Compound; Space group; Case; Method; Remark; Result; experimental value
SbC₂N₂H₅F₆; P2₁/c, no. 14; -; DFT-HSE06; -; computed smallest direct gap 7.03 eV; -
Nd₃IO₇; C222₁, no. 20; -; DD-r²SCANH; 4f levels left out; computed Eg 3.00 eV; -
stannite Cu2HgSiTe4; I-42m; (103) surface; DFT-r2SCAN; -; γ_surf 0.38 J/m^2; -
Ti2ZnN; Cmcm; (150) surface; r²SCAN+rVV10; -; work function Φ 3.81 eV; -
As₂Te₂Se; R3̄m, no. 166; -; r²SCAN+D4; -; E_form -0.04 eV atom⁻¹; -
Sm₂W₂C₃ (samarium tungsten carbide); C2/m, no. 12; -; DFT-r2SCAN; -; E_form -0.35 eV atom⁻¹; -
FeCo7; Fm-3m; dilute Ga solute; DFT-r2SCAN; -; "solution energy of Ga -0.38 eV; enthalpy of dissolution per Ga atom at saturation 0.24 eV; lattice volume change per dissolved gallium atom 1.5 Å^3"; -
LaAsO₃; P2₁/m, no. 11; -; r²SCAN+rVV10; -; atomic volume 14.0 Å³ per atom; -
EuTiO₃ (europium titanium oxide); Pm3̄m, no. 221; -; r²SCAN+rVV10; -; "highest magnetic moment on any atom 6.67 μB; magnetization 0.00 T; Fermi-level spin polarization magnitude 0.00 %; energetic preference for ferromagnetism over the lowest-lying alternative ordering -4 meV per magnetic atom"; EuTiO3 (I4/mcm): saturation moment per atom = 1.386 μB (powder, in a saturating field, 1.3 K, saturation magnetisation above 1.4 T)
intermetallic Mn₃Fe₅; Cmmm, no. 65; -; DFT-r2SCAN; -; "ρ 7.47 g/cm³; energy above the lowest-energy combination of other phases 83 meV atom⁻¹; cohesive energy of the solid 4.04 eV atom⁻¹; N(EF) 0.63 per eV per atom"; -
Sc5Mo2; I4/mmm; -; DFT-PBEsol; -; atomic volume 20.8 Å³ per atom; -
Sr₂GaSnN (strontium gallium tin nitride); P2₁/m, no. 11; -; DFT-HSE06; -; "computed smallest direct gap 0.94 eV; computed band gap with SOC 0.15 eV"; -
Bi₃O₂F₅; Pnma, no. 62; -; DFT-r2SCAN; -; "elongation of the equilibrium crystal shape 1.544; degree of flatness of the equilibrium particle shape 1.2; proportion of the equilibrium particle surface occupied by the dominant facet type 39 %; mean surface energy of the equilibrium morphology 0.34 J/m^2; ΔEf (5 nm particle) -2.170 eV atom⁻¹; Wulff shape sphericity Ψ 0.85"; -
intermetallic MnFe₈; I4/mmm, no. 139; (103) surface plane; DFT-r2SCAN; -; γ_surf 2.36 J/m^2; -
LiNbO3-type SnMgO₃; -; -; DFT-r2SCAN; -; bulk modulus B0 175 GPa; -
SiSe₂; P2₁/c, no. 14; -; r²SCAN+rVV10; -; atomic volume 27.1 Å³ per atom; SiSe2 (Ibam): volume = 28.28 Å³/atom (diffraction)